Formula  Space group  Case  observed  Theory  Calculated smallest valence-to-conduction band gap at the same k-point [eV]
ordered In0.5Ga0.5N  P3m1  -  In0.5Ga0.5N (alloy, wurtzite, P63mc): band gap 1.75 eV (film, 295 K, optical absorption)  LDA (VWN)  0.369
RbCl  Pm-3m  on the lattice of CsCl  unstrained RbCl (NaCl type, Fm-3m): band gap 8.2 eV  PBEsol0  6.561
antifluorite Li2Se  Fm-3m  at 8 GPa  -  HSEsol  5.125
CdZnSe2  P3m1  on the lattice of MgZnSe2  unstrained CdZnSe2 (alloy, F-43m): band gap 2.1 eV (experimental value quoted from Adachi's 2009 compilation)  DFT-LDA  0.731
antifluorite lithium sulfide  Fm-3m  -  -  GW (G0W0 from PBE)  6.084
boron nitride (BN)  P-6m2  (0001) plane strained biaxially by -1%  BN (hexagonal layered, P63/mmc): smallest direct gap 6.36 eV (film, 300 K, photocurrent excitation spectroscopy)  GW (G0W0 from PBE)  6.235
wurtzite cadmium selenide  P63mc  at 1 gigapascals  CdSe (α, P63mc) at ambient pressure: band gap 1.74 eV (298 K)  HSE06@PBE  1.481
wurtzite zinc sulfide  P63mc  uniaxial [0001] strain of +2.4%, laterally clamped  unstrained ZnS (2H, P63mc): band gap 3.91 eV (2 K, gap at Gamma)  HSE06@PBE  3.275
zinc-blende boron phosphide  -  -  BP (F-43m): smallest direct gap 4.25 eV (film, photo- and electroreflectance)  PBE+D4  3.437
NaCl-type calcium selenide  -  at 1.5 gigapascals  CaSe (Fm-3m) at ambient pressure: smallest direct gap 4.9 eV  revPBE+D3(BJ)  3.014
CdAs2O6  P-31m  +0.75% uniaxial strain along [0001]  -  HSE06@PBE  4.300
ScGaN2  R3m  -  -  rSCAN  2.829